Simulation summary

r2SCAN meta-GGA gives InGa2AlO6 (space group R-3) (at 10 GPa) a mean atomic volume of 10 Å³/atom.

HSE06 hybrid DFT gives NiAs-type AlP (space group No. 194) a mean atomic volume of 16 Å³/atom.

r2SCAN meta-GGA predicts that tetragonal Ga2Te3 (space group No. 109) has a mean atomic volume of 36 Å³/atom.

r2SCAN meta-GGA predicts that orthorhombic Cu4Si (space group No. 65) has a mean atomic volume of 13 Å³/atom.

r2SCAN meta-GGA gives monoclinic Au2HgSiS2Se2 (space group No. 5) a mean atomic volume of 26 Å³/atom.

r2SCAN+SOC gives orthorhombic PdCuZn2 (space group No. 59) a mean atomic volume of 13 Å³/atom.

DFT-LDA gives monoclinic AgCNS (space group No. 15) a mean atomic volume of 16 Å³/atom. Experiment gives it a volume of 18.00 Å³/atom (293 K, diffraction).

r2SCAN meta-GGA gives tetragonal Cd4SSe2Te (space group No. 82) a mean atomic volume of 29 Å³/atom.

optB88-vdW predicts that SrAgP (space group P63/mmc) has a mean atomic volume of 24 Å³/atom. As measured, it has a volume of 23.09 Å³/atom (diffraction).

r2SCAN meta-GGA predicts that tetragonal Ba2MgF6 (space group No. 139) ((001)-plane biaxial strain: +1.5%) has a mean atomic volume of 15 Å³/atom.

r2SCAN meta-GGA gives hexagonal PuCl3 (space group No. 176) ((0001)-plane biaxial strain: +1.5%) a mean atomic volume of 26 Å³/atom. In experiments on unstrained PuCl3 (P63/m), the volume is 24.99 Å³/atom (diffraction).

MS0 predicts that triclinic AlPTe3Se (space group No. 1) has a mean atomic volume of 33 Å³/atom.